Computed values

When a substitutional Cd impurity at the Li site (Cd_Li) in CoFeLi2O4 (R-3m) (1 of 8 replaced) is calculated with PBEsol0, the theoretical widest gap in the density of states around EF is 1.449 eV, the theoretical E_gap (HOMO-LUMO) is 0.999 eV, the total spin magnetic moment of the cell is 3 Bohr magnetons and the highest spin moment of any atom is 0.847 Bohr magnetons.

We ran r2SCANh on a neutral vacancy on the Mg sublattice (V_Mg) in Sn2MgO3 (P2_1/m) (periodic cell with 24 atoms) and found that its theoretical widest gap in the density of states around EF is 0.986 eV and its theoretical E_gap (HOMO-LUMO) is 0.447 eV.

When a neutral vacancy on the Ge sublattice (V_Ge) (next to 4 Se) in Ge4SSe7 (C2) (periodic cell with 36 atoms) is calculated with HSE06@PBE, the theoretical widest gap in the density of states around EF is 2.372 eV and the theoretical E_gap (HOMO-LUMO) is 2.372 eV.

When Zr substituting for Ti (10-fold site) in Ti2Pt2GeSi (R3m) (under -0.8% of biaxial strain in the (0001) plane ({111} on the underlying cubic axes), 1 in 8) is calculated with PBEsol, the theoretical widest gap in the density of states around EF is 0.823 eV and the theoretical E_gap (HOMO-LUMO) is 0.823 eV.

When PbSi5N8 (R-3m) is calculated with GFN1-xTB (tight binding), the theoretical widest gap in the density of states around EF is 1.758 eV and the theoretical E_gap (HOMO-LUMO) is 1.758 eV.

When a neutral Li interstitial defect (Li_i) in GeSi3O8 (Cmmm) (periodic cell with 24 atoms) is calculated with r²SCAN, the theoretical widest gap in the density of states around EF is 4.683 eV and the theoretical E_gap (HOMO-LUMO) is 0.000 eV.

When a substitutional Bi impurity at the Y site (Bi_Y) (site 2 of 3) in ScY3O6 (R3) (1 of 9 replaced) is calculated with r2SCAN0, the theoretical widest gap in the density of states around EF is 5.484 eV and the theoretical E_gap (HOMO-LUMO) is 5.484 eV.

When GaInSeTe (P3m1) is calculated with HSE06, the theoretical widest gap in the density of states around EF is 0.441 eV and the theoretical E_gap (HOMO-LUMO) is 0.441 eV.

We ran HSE03 on Al5Ga3P8 (P3m1) and found that its theoretical widest gap in the density of states around EF is 2.216 eV and its theoretical E_gap (HOMO-LUMO) is 2.216 eV.

When rutile-type SiO2 is calculated with PBE+D4, the theoretical widest gap in the density of states around EF is 5.381 eV and the theoretical E_gap (HOMO-LUMO) is 5.381 eV. In experiments on SiO2 (P42/mnm), the optical gap is 8.75 eV (single crystal, 290 K, optical absorption threshold).

We ran HSE06@PBE on a neutral Si-on-C antisite (site 2 of 2) in Si6GeC5 (P31m) (36-atom cell) and found that its theoretical widest gap in the density of states around EF is 2.006 eV and its theoretical E_gap (HOMO-LUMO) is 2.006 eV.

When a substitutional S impurity at the P site (S_P) in AlInPAs (P3m1) (1 of 9 replaced) is calculated with PBE0, the theoretical widest gap in the density of states around EF is 0.896 eV, the theoretical E_gap (HOMO-LUMO) is 0.485 eV, the total spin magnetic moment of the cell is 1 Bohr magnetons and the highest spin moment of any atom is 0.038 Bohr magnetons.